Computed values

formula, space group, case, theory, remark, result, experiment
Sr2Pt5Cd5, P-6m2, -, AM05, doubtful: it includes the strain energy of another functional's geometry, E_form -0.4 eV per atom, -
InAlN2, R3m, -, HSE06, -, calculated Eg^dir 1.824 eV, "Al0.5In0.5N (alloy, wurtzite, P63mc): optical gap = 2.56 eV (film, sputtered on sapphire, degenerate n-type 10^20-10^21 cm-3, Burstein-Moss shifted)"
ordered Si₀.₅Ge₀.₅, P-6m2, +0.8% biaxial strain in the (10-10) plane, Tersoff (force field), -, total energy per atom referenced to zero strain 1.538 meV atom⁻¹; ⟨σ∥⟩ (tension positive) 1.431 GPa, -
YAgMnO4, Pbcm, -, PBE+U, -, largest on-site spin moment 3.210 Bohr magnetons, -
ordered Hf₀.₅Zr₀.₅O₂, Cmmm, +6.75% shear strain between [100] and [010], PBE, -, frequency of the lowest Γ-point optical mode (negative values denote imaginary frequencies) 106.7 cm^-1; mean clamped-ion dielectric constant 4.879; direction-averaged n(0) 2.209, -
AgBiO₂, P4mm, at 6 GPa, HSE06, -, calculated Eg^dir 1.397 eV, -
zinc-blende GaP, F-43m, -1% biaxial strain in the (001) plane, GW (G0W0@PBE), -, calculated Eg^dir 2.398 eV, unstrained GaP (F-43m): smallest direct gap = 2.78 eV (E0 end point of the alloy series)
SnSi2, P3m1, -, LDA, -, atomic volume 24 Å³/atom, -
wurtzite CdS, -, -, LDA, -, calculated Eg^dir 1.029 eV, "band gap = 2.41 eV (wurtzite, 300 K)"
Li₃Al, I4/mmm, -, PBE, -, atomic volume 17 Å³/atom, -
AgTlI₂, I4/mcm, +1% biaxial strain in the (001) plane, PBEsol, -, cell length a 8.288 Å; c-axis lattice parameter 7.503 Å; theoretical density 7.294 g/cc; ⟨dNN⟩ 3.014 Å; min. I–1NN distance 2.827 Å; largest I–ligand distance in the first coordination shell 2.827 Å, "unstrained AgTlI2 (tetragonal, I4/mcm): a = 8.34, c = 7.66 Å (powder)"
ordered MnSe₀.₅Te₀.₅, R-3m, +1.2% shear strain between [11-20] and [1-100], PBE, -, largest on-site spin moment 4.131 Bohr magnetons, -
W₂MoSi₆, C222, -3% biaxial strain in the (010) plane, PBE, -, total energy per atom referenced to zero strain 40.34 meV atom⁻¹; ⟨σ∥⟩ (tension positive) -16.51 GPa, -
Sc₂InN₃, P-3m1, +3% biaxial strain in the (0001) plane, LDA, -, low-frequency dielectric constant 57, -
Cs₂SnBr₃I₃, Fmm2, +2.4% biaxial strain in the (100) plane, HSE06@PBE, -, calculated Eg^dir 1.334 eV, "unstrained Cs2SnBr3I3 (cubic, Fm-3m): band gap = 1.43 eV"
GaAl₆BP₈, P-42m, -, PET-OMAD-S (machine-learned potential), -, C44 60.32 GPa; νH 0.265; empirically estimated Vickers hardness 7.465 GPa; longitudinal sound speed in the polycrystalline material 7.624 km/s; S-wave velocity of the polycrystalline material 4.313 km/s; elastic Debye temperature θD 533.8 K, -